CsErSe3S [No. 39] by MACE-MPA-0 (machine-learned potential) (remark: not the ground state) => shear modulus (VRH average) 17.65 GPa, Young's modulus E in the Hill approximation 45.91 GPa, frequency of the highest optical mode at Γ in the computed cell 316.4 1/cm, enthalpy of mixing ΔH_mix from the P4/nbm end members CsErSe4 and CsErS4 19.10 meV atom⁻¹, νH 0.301, longitudinal sound velocity vl (polycrystalline) 3.367 km s⁻¹
Bi2Sb2Se3Te3 [No. 2], neutral Bi-on-Sb antisite (Bi_Sb), 30-site supercell, all Δμ = 0 relative to the elemental phases by PBE+D3(BJ) => E_f -0.25 eV
hafnium carbide, (001) slab, about 9 Å thick, with niobium in place of the outermost hafnium by RPBE => workfunction 3.52 eV
Mo3Se2STe3, atomically thin sheet by r2SCAN => theoretical E_gap 1.29 eV
vacancy-ordered double perovskite cesium hexachloromolybdate(IV), neutral Cl self-interstitial (Cl_i), supercell size: 36 atoms by PBEsol (remark: doubtful) => DOS near EF (about ±0.4 eV) 0.400 states/eV per atom, spin polarisation of the electronic states near the Fermi level 94.52 %
iron(III) tantalate [No. 63] by PBE => largest local spin magnetic moment μ_spin 4.028 Bohr magnetons; vs measured: FeTaO4 (P42/mnm): ordered moment = 2.96 μB (for Fe, 77 K)
Tl3Ga3Se5Te [Cm] by r2SCAN+D3(BJ) => volume 28.7 Å³ per atom
GeBi2Te4 [No. 166], atomically thin sheet, 2 ML by rVV10 => average nearest-neighbor distance 3.084 Å, thickness t measured between outermost atomic centres 25.20 Å, mean layer spacing 14.03 Å
NiAs-type zirconium monotelluride(11-20) surface, t_film = 5.6 Å by PBE => DOS near EF (about ±0.4 eV) 0.739 states/eV per atom
Pb3CdS4 [R-3m], (11-20) surface, 6.1 Å film by PBEsol => electron affinity χ 4.40 eV
HfSiC2 [No. 186] by PBEsol (remark: doubtful: it includes the strain energy of another functional's geometry) => enthalpy of formation 0.01 eV per atom
HfSnS2Se2 [No. 156] by PBE+D3(BJ) => theoretical widest gap in the density of states around EF 0.556 eV, theoretical energy of the lowest unoccupied state relative to the highest occupied state 0.556 eV
strontium copper antimonide (SrCuSb) [No. 194], neutral Cu vacancy (V_Cu), 24-site supercell, all Δμ = 0 relative to the elemental phases by r2SCAN => E_f 0.24 eV
CoFe intermetallic [No. 221], (110) face, t_film = 7.7 Å by PBEsol (remark: doubtful: the cells may differ in a second way, such as a distortion that only some of them made, so their differences needn't come from the stated change) => average nearest-neighbor distance 2.363 Å, film thickness measured between the outermost atomic centers 6.341 Å, minimum interatomic distance 2.319 Å
xenotime yttrium phosphate, F atom occupying an O lattice site (F_O), 1 in every 24 substituted by LDA (remark: doubtful: it includes the strain energy of another functional's geometry) => substitution energy 2.30 eV
hexagonal silver oxide(11-20) surface [No. 164], t_film = 7.7 Å by LDA (VWN) (remark: doubtful: it includes the strain energy of another functional's geometry) => surface energy 1.28 J/m²
ruthenium iridium nickel silicide (RuIrNiSi6) [No. 44], (100) face, t_film = 5.8 Å by PBEsol => DOS near EF (about ±0.2 eV) 0.313 states/eV per atom
fct PtFe(110) surface, t_film = 5.7 Å by AM05 => workfunction 4.85 eV
titanium ruthenium oxide (TiRu3O8) [No. 148], neutral O vacancy (V_O) (next to 3 Ru), supercell size: 24 atoms by PBEsol => mean outward relaxation of the nearest neighbours around the defect 0.058 Å, maximum displacement of a host atom from its unrelaxed position 0.200 Å
zirconium tetrachloride [No. 13] by PBE+D3(BJ) => a 6.326 Å, lattice constant b 7.406 Å, length of lattice vector c 6.208 Å; vs measured: a = 6.361, b = 7.407, c = 6.256 Å (X-ray diffraction, on the paper's own axes)
Laves phase KBi2, Cs atom occupying a K lattice site (Cs_K), 1 in every 8 substituted by LAK (remark: doubtful: it includes the strain energy of another functional's geometry) => substitution energy 0.02 eV
SnGe [P3m1], Sc substituting for Sn (site 1 of 4), 25% Sc by r2SCAN => a 4.272 Å, length of lattice vector c 14.72 Å, avg. dopant–NN distance (4 neighbors) 2.693 Å, lattice volume change on a per-atom basis 0.656 %
ordered Ta0.5Nb0.5P [No. 8], neutral Nb vacancy (V_Nb) (site 2 of 3), supercell size: 36 atoms by PBEsol (remark: doubtful) => total magnetic moment per cell 0.126 Bohr magnetons, largest local spin magnetic moment μ_spin 0.010 Bohr magnetons
Nb2Sn2S5Se3 [No. 8] by r2SCAN+rVV10 => volume 23.6 Å³ per atom